First-principles data

Calculations on anatase hafnium oxide with GGA-PBEsol yield an average volume per atom of 14.0 Å^3/atom. In experiments on HfO2 (P21/c), the volume is 11.53 Å³/atom (diffraction).